Computed values

| compound | symmetry | method | atomic volume [A^3/atom] | experiment |
|---|---|---|---|---|
| orthorhombic ordered Cu3Sn0.5Ge0.5 | Pmm2, No. 25 | r²SCAN | 13.2 | - |
| tetragonal La2IrCuAs2O2 | P-4m2, No. 115 | r²SCAN | 18.2 | - |
| tetragonal Ca5Pd2Ge | I4/mcm, No. 140 | r²SCAN | 26.5 | - |
| monoclinic V4Rh3Pt2 | C2/m, No. 12 | r²SCAN | 13.9 | - |
| orthorhombic RbKAgBi | Amm2, No. 38 | r²SCAN+rVV10 | 36.7 | - |
| triclinic C15H13AgN8O3 | P-1, No. 2 | r²SCAN+rVV10 | 10.3 | - |
| Ca6AgIn2 | P-3m1 | r²SCAN | 31.0 | - |
| LaIrAl3 | I4mm | r²SCAN | 20.2 | - |
| YBiOSe2 | P4/nmm | r²SCAN+rVV10 | 23.3 | - |
| LaRh6Sn3Si | P-6m2 | r²SCAN | 17.4 | - |
| Mg3IrPt2In3 | P-62m | r²SCAN | 18.5 | - |
| orthorhombic Li4CaB10O16(OH)4 | Pnc2, No. 30 | r²SCAN | 8.7 | - |
| orthorhombic TlNiGaO4 | Imma, No. 74 | r²SCAN+U | 11.8 | - |
| tetragonal NbVNi2 | P4/mmm, No. 123 | r²SCAN | 12.9 | - |
| orthorhombic La2NiSn3 | Pmm2, No. 25 | r²SCAN | 27.1 | - |
| KCrAs2OSe6 | C2 | r²SCAN+rVV10 | 26.6 | - |
| CaLa2Sn | P4/mmm | r²SCAN | 32.1 | - |
| trigonal AgMnIO6 | P312, No. 149 | r²SCAN | 12.6 | - |
| monoclinic ZrAu9 | C2/m, No. 12 | r²SCAN | 17.9 | - |
| monoclinic C4H4Li2O6 | P21/c, No. 14 | r²SCAN+rVV10 | 8.8 | volume 9.07 Å³/atom (120 K, diffraction) |
| triclinic C18H16N2O6 | P-1, No. 2 | r²SCAN+rVV10 | 9.2 | volume 9.69 Å³/atom (100 K, diffraction) |
| monoclinic Ni3TeO6 | P21/c, No. 14 | r²SCAN+U | 10.3 | Ni3TeO6 (R3): volume 10.37 Å³/atom (292 K, diffraction) |
| monoclinic ScIBr | P21/m, No. 11 | r²SCAN+rVV10 | 31.1 | - |
| orthorhombic NbAuZnAl | Pmmm, No. 47 | r²SCAN | 16.0 | - |
| monoclinic SrCuSbSe3 | P21/m, No. 11 | r²SCAN+rVV10 | 25.3 | - |
| Ta4MnSi3 | I4/mcm | r²SCAN | 15.1 | - |
| monoclinic Mg4SiTe6 | Cc, No. 9 | r²SCAN+rVV10 | 31.7 | - |
| monoclinic Na2HTeSO5F3 | P21/c, No. 14 | r²SCAN | 12.6 | - |
| orthorhombic Y5Si2Te2 | Cmce, No. 64 | r²SCAN+rVV10 | 25.5 | - |
| tetragonal FrF2 | I4/mmm, No. 139 | r²SCAN | 24.6 | - |
| orthorhombic Cs2AgMnSe4 | Fddd, No. 70 | r²SCAN+rVV10 | 32.0 | - |
| trigonal LiMnPuO6 | P-31c, No. 163 | r²SCAN+U | 11.6 | - |